First-principles data

Crystal, Symmetry, Case, Theory, Result, experiment
Al6PdLa2, -, "(10-10) surface slab, approximately 10 Å thick, indexed in the ordered unit cell, with In on the outermost Al sites", PBEsol, density of states within about 0.2 eV of the Fermi level 0.488 states/eV per atom, -
ordered Sn0.5Ge0.5Se0.5Te0.5, "Pm, no. 6", "neutral antisite Se on the Te sublattice (Se(Te)), 32 atoms per supercell, pure elements as reference", PBEsol, defect formation energy -0.23 eV, -
Sn4AuPt2, "R-3m, no. 166", -, r²SCAN, lattice constant a 4.397 Å; lattice constant c 27.65 Å; density 11.43 g/cm³; mean distance to the nearest neighbour 2.751 Å; shortest distance between two atoms 2.696 Å, -
SnSiO4, Cmmm, "(010) surface, 6.4 Å film", HSE06@PBE, ionization potential 8.84 eV, -
Fe3Al2Si3, P-1, "C substituting for Si (7-fold site), 16.7% C", HSE06, theoretical widest gap near the Fermi level 1.255 eV; theoretical gap between filled and empty levels 1.255 eV, "undoped Fe3Al2Si3 (P-1): band gap = 0.18 eV (polycrystal, Arrhenius plot of resistivity)"
ordered Hf0.5Zr0.5WC2(010) surface, "C2/m, no. 12", t_film = 7.9 Å, PET-MAD-S 1.6 (machine-learned potential), surface energy 3.10 J/m², -
CrK3H6(110) surface, "Fm-3m, no. 225", t_film = 5.9 Å, HSE06, ionization potential 4.85 eV, -
CaRuCoSi2, I-4m2, "(100) surface, 8.0 Å film", r²SCAN, work function 4.25 eV, -
Cr2Y2C3, "C2/m, no. 12", "substitutional B on the C site (B(C)) (3-fold site), 1-in-12 replacement", r2SCAN+rVV10, substitution energy 0.40 eV, -
ordered NaBr0.2I0.8, "I4/mmm, no. 139", -, LDA, hole mass (harmonic mean over directions) 0.961 m_e, -
MgIn2Se4 (magnesium indium selenide), "I-42m, no. 121", "(101) surface plane, t_film = 20.7 Å", r2SCAN+SOC, theoretical smallest direct gap 1.314 eV, -
AlZn8Pt6(10-11) surface, "R-3, no. 148", t_film = 11.7 Å, PBEsol, surface energy 1.41 J/m², -